DFT results

| Compound | Symmetry | System | Theory | Remark | Result | measured |
|---|---|---|---|---|---|---|
| Cs3ZnBr5 | No. 140 | - | SevenNet-0 (machine-learned potential) | - | energy of formation -1.66 eV per atom | - |
| Mg2CdZnO4 | No. 99 | - | MACE-MPA-0 (machine-learned potential) | - | bulk modulus 120 GPa | - |
| pentaniobium trisilicide | No. 193 | - | PBE | - | volume 16.4 Å³ per atom | Nb5Si3 (I4/mcm): volume = 15.91 Å³/atom (diffraction) |
| K2NiF4-type Sr2MoO4 | - | uniaxial strain ε = -1.2% along [100] | PBEsol | - | lattice constant c 12.89 Å; density 5.799 g/cm³; mean distance to the nearest neighbour 2.116 Å; shortest distance from Mo to its first shell of neighbours 1.916 Å; longest distance from Mo to its first shell of neighbours 2.105 Å; mean transverse strain 0.261 % | unstrained Sr2MoO4 (K2MgF4 type, I4/mmm): a = 3.92, c = 12.84 Å |
| Ti3NiSi4 | No. 6 | +1.5% axial strain along [010] at fixed cross-section | PBEsol | - | density of states within about 0.2 eV of the Fermi level 0.485 states/eV per atom | - |
| wurtzite magnesium telluride | - | - | r2SCAN | - | computed band gap 3.16 eV | band gap = 3.49 eV (β, wurtzite, direct) |
| Co5Ni3SiGe3 | P3m1 | - | PBE | - | net moment 0.14 μB per atom | - |
| PtOTe | No. 156 | - | r²SCAN+rVV10 | - | lattice constant a 3.641 Å; lattice constant c 4.304 Å; density 11.38 g/cm³; mean distance to the nearest neighbour 2.407 Å | - |
| Mn6PtAl2 | P-62m | at 15 GPa | PW91 | doubtful | density of states within about 0.2 eV of the Fermi level 1.088 states/eV per atom | - |
| Hf3CN2 | No. 12 | C2/m-type order, 44% pairs of dissimilar atoms | PBE | - | density of states within about 0.4 eV of the Fermi level 0.249 states/eV per atom | - |
| W7Mo | P-4m2 | +2% uniaxial strain along [110] | r2SCAN | - | mean transverse strain -0.643 % | - |
| HfTiO4 | C2/m | +1.5% biaxial strain in the (001) plane | r2SCAN | - | mean electron mass 2.45 electron masses | - |
| niobium(IV) carbide | No. 194 | - | PBEsol | without LO-TO splitting | top optical phonon 608 cm⁻¹ | - |
| ScCa2TaO6 | No. 25 | in the unit cell of ScPb2TaO6 | PBEsol | - | mean distance to the nearest neighbour 2.028 Å; mean distance from the Ca site to its 6 nearest neighbours 2.540 Å | - |
| GeSi3 | No. 6 | - | PBEsol | - | lowest optical phonon at the zone centre (negative if imaginary) 73.91 cm⁻¹ | - |
| AgCu2Sn | No. 31 | ε_biax = +1% in the (001) plane | LDA | - | density of states within about 0.2 eV of the Fermi level 0.287 states/eV per atom | - |
| AlBNAs | No. 187 | +2% axial strain along [11-20] at fixed cross-section | PBE+D3(BJ) | - | energy relative to the unstrained cell 7.133 meV/atom; uniaxial stress, positive in tension 7.840 GPa | - |
| zinc-blende InSb | F-43m | - | r2SCAN | - | volume 35.3 Å³ per atom | volume = 33.98 Å³/atom (diffraction) |
| CoPtPdNi | Pmmm | - | PBEsol | - | density of states within about 0.2 eV of the Fermi level 1.387 states/eV per atom; mean Fermi velocity 2.745 10⁵ m/s; spin polarisation near the Fermi level -68.23 %; largest spin moment on one atom 1.885 μB | - |
| MgZn3O4 | No. 8 | chemically ordered, Cm | rigid-ion Morse (force field) | - | volume 11.7 Å³ per atom | - |
| spinel Mg2VO4 | - | ferromagnetically ordered | r2SCAN | - | lattice constant a 8.322 Å; density 3.770 g/cm³; mean distance to the nearest neighbour 1.891 Å | Mg2VO4 (spinel, Fd-3m): density = 3.66 g/cm³ (X-ray density); Mg2VO4 (inverse spinel, Fd-3m): a = 8.39 Å |
| KGe3P3 | No. 26 | ε_biax = -1.2% in the (001) plane | PET-MAD-S 1.6+D3(BJ) (machine-learned potential) | - | energy relative to the unstrained cell 1.638 meV/atom; mean in-plane stress, positive in tension -0.921 GPa | - |
| TiMo2SnS8 | C2/m | - | PBEsol | - | density of states within about 0.4 eV of the Fermi level 0.466 states/eV per atom; shear modulus (Hill average) 30.08 GPa; Young's modulus (Hill average) 73.99 GPa | - |
| cubic BaTiO3 | Pm-3m | +1.2% biaxial strain in the (111) plane | PBE+U | - | volume 13.5 Å³ per atom | unstrained BaTiO3 (Pm-3m): volume = 12.87 Å³/atom (diffraction) |